Q: What does HSE06 give for tetraarsenic trisulfide (space group No. 198)?
A: The calculated E$_g$ (direct) is 2.96 eV and the calculated band gap including spin-orbit coupling is 2.85 eV.

Task: estimate the HSE06 result for CsKAgNbS4 (space group C2/c).
Answer: calculated E$_g$ (direct) 3.21 eV

Q: What does HSE06 give for Bi1 Li3 Mg2 O6 (space group No. 12)?
A: The calculated E$_g$ (direct) is 3.95 eV.

Q: What does HSE06 give for In3 N13 P6 (space group No. 160)?
A: The calculated E$_g$ (direct) is 3.95 eV and the calculated band gap including spin-orbit coupling is 3.87 eV.

Task: estimate the HSE06 result for Lu2 Se4 Sr1 (space group No. 62).
Answer: calculated E$_g$ (direct) 2.24 eV and calculated band gap including spin-orbit coupling 2.14 eV

Task: estimate the HSE06 result for Ag1 O4 Rb2 Sb1 (space group No. 123).
Answer: calculated E$_g$ (direct) 1.94 eV and calculated band gap including spin-orbit coupling 1.27 eV

Q: What does HSE06 give for Si2O3Te (space group P21)?
A: The calculated E$_g$ (direct) is 4.00 eV and the calculated band gap including spin-orbit coupling is 3.94 eV.

Q: What does HSE06+D3 give for Ge1 La1 Se3 (space group No. 148)?
A: The calculated E$_g$ (direct) is 1.87 eV, the calculated band gap including spin-orbit coupling is 1.78 eV, the ρ is 5.30 g/cm³ and the energy above the convex hull of competing phases is 163 meV/atom.

Q: What does HSE06 give for MgAl2N2 (space group R-3m)?
A: The calculated E$_g$ (direct) is 2.37 eV.

Q: What does HSE06 give for Cd3 N4 W1 (space group No. 31)?
A: The calculated E$_g$ (direct) is 2.30 eV, the calculated band gap including spin-orbit coupling is 2.26 eV, the ρ is 7.84 g/cm³ and the energy above the convex hull of competing phases is 175 meV/atom.

Task: estimate the r2SCAN result for Hg1 Na2 O4 Si1 (space group No. 7).
Answer: calculated E$_g$ (direct) 2.08 eV

Task: estimate the HSE06 result for kesterite copper cadmium tin sulfide.
Answer: calculated E$_g$ (direct) 1.07 eV and calculated band gap including spin-orbit coupling 1.06 eV
In the lab, Cu2CdSnS4 (I-42m) shows a band gap of 1.38 eV. In the lab, Cu2CdSnS4 (I-42m) shows a band gap of 1.37 eV.

Q: What does HSE06 give for spinel Li$_2$MgTi$_3$O$_8$?
A: The calculated E$_g$ (direct) is 4.65 eV.

Q: What does HSE06 give for Zn8(NH2)3(OH)2F11 (space group P1)?
A: The calculated E$_g$ (direct) is 4.88 eV, the ρ is 3.65 g/cm³ and the energy above the convex hull of competing phases is 22 meV/atom.

Q: What does HSEsol give for Al2SeS (space group R3m)?
A: The calculated E$_g$ (direct) is 3.18 eV, the calculated band gap including spin-orbit coupling is 2.11 eV, the ρ is 2.87 g/cm³ and the energy above the convex hull of competing phases is 46 meV/atom.

Q: What does HSE06 give for Ba3ZnO4 (space group P4/mmm)?
A: The calculated E$_g$ (direct) is 3.31 eV.

Task: estimate the r²SCAN+rVV10 result for Se2 Sn1 Sr1 (space group No. 166).
Answer: calculated E$_g$ (direct) 1.33 eV

Task: estimate the r²SCANh result for Fe1 K1 O8 Si3 (space group No. 2).
Answer: calculated E$_g$ (direct) 4.37 eV, ρ 2.71 g/cm³ and energy above the convex hull of competing phases -21 meV/atom
When it is measured, the density is 2.727 g/cm³ (Fe-microcline, 298 K, X-ray diffraction).

Task: estimate the HSE06+D3 result for Al2 Lu1 S2 Te2 (space group No. 166).
Answer: calculated E$_g$ (direct) 2.75 eV, calculated band gap including spin-orbit coupling 2.10 eV, ρ 4.88 g/cm³ and energy above the convex hull of competing phases 59 meV/atom

Q: What does r²SCAN+U give for lithium manganese(III) oxide (space group No. 88)?
A: The calculated E$_g$ (direct) is 1.59 eV.

Q: What does r2SCAN give for Sr4CuAsS3 (space group P63/mmc)?
A: The calculated E$_g$ (direct) is 1.33 eV.

Q: What does HSE06 give for Mg3Al2Si3O12 (space group Ia-3d)?
A: The calculated E$_g$ (direct) is 7.13 eV.
Measurements on it find a band gap of 8.7 eV (pyrope, 300 K, normal-incidence specular reflectance).

Task: estimate the HSE06 result for Au3 Nb1 Te4 (space group No. 215).
Answer: calculated E$_g$ (direct) 1.76 eV and calculated band gap including spin-orbit coupling 1.46 eV

Task: estimate the HSE06 result for Ga1 N3 O3 Si3 (space group No. 187).
Answer: calculated E$_g$ (direct) 2.18 eV

Q: What does r2SCAN give for Dy6 Ge2 S14 Si1 (space group No. 143) (remark: 4f levels left out)?
A: The calculated E$_g$ (direct) is 1.61 eV.

Task: estimate the HSE06+D3 result for Al1 Lu1 Te3 (space group No. 12).
Answer: calculated E$_g$ (direct) 1.40 eV, calculated band gap including spin-orbit coupling 1.14 eV, ρ 6.20 g/cm³ and energy above the convex hull of competing phases 66 meV/atom

Q: What does r2SCAN give for Bi3TiF13 (space group Cmcm)?
A: The calculated E$_g$ (direct) is 4.22 eV.

Task: estimate the HSE06 result for As1 In2 Li1 Se1 Te1 (space group No. 44).
Answer: calculated E$_g$ (direct) 1.13 eV and calculated band gap including spin-orbit coupling 1.03 eV

Task: estimate the HSE06 result for Tl2TeO3 (space group P-3).
Answer: calculated E$_g$ (direct) 3.16 eV and calculated band gap including spin-orbit coupling 2.64 eV

Q: What does HSE06 give for O5 Ti1 W1 (space group No. 12)?
A: The calculated E$_g$ (direct) is 3.70 eV and the calculated band gap including spin-orbit coupling is 3.06 eV.

Task: estimate the HSE06 result for SrB12O19 (space group Pmn21).
Answer: calculated E$_g$ (direct) 9.32 eV

Task: estimate the HSE06 result for Eu1 O16 W1 Zr6 (space group No. 1).
Answer: calculated E$_g$ (direct) 0.51 eV